First-principles data

Task: estimate the evGW0@r2SCAN result for magnesium metavanadate (MgV2O6) [C2/m] (under uniaxial strain of -2.4% in the [100] direction) (remark: doubtful: a label or description may not fit the structure that was computed).
Answer: computed band gap 5.5 eV

Q: What does mBEEF give for InZr4N2S [P-6m2] (lattice parameters set to Zr4InC2S values)?
A: The computed band gap is 0.0 eV.

Experiment gives Mg0.25Zn0.75O (alloy, wurtzite, P63mc) a band gap of 3.8 eV (film, 300 K, optical absorption).
Q: What does DFT-r2SCAN give for MgZn3O4 [P3m1] (+1.5% uniaxial strain along [0001])?
A: The computed band gap is 1.6 eV.

Q: What does DFT-PBEsol give for Cs2GeCl5Br [I4mm]?
A: The computed band gap is 1.7 eV.

Q: What does DFT-r2SCAN give for Sn2Mn2Ca [I4/mmm] (lattice parameters set to BaMn2Sn2 values)?
A: The computed band gap is 0.0 eV.

Task: estimate the DFT-PBEsol result for Sn2Pb3MgTe6 [C2/m] (at p = 4 GPa).
Answer: computed band gap 0.3 eV

Q: What does DFT-r2SCAN give for Sc2Ca2O5 [C2/m]?
A: The computed band gap is 3.9 eV.

Task: estimate the LDA+SOC result for TiScMg [I4mm].
Answer: computed band gap 0.0 eV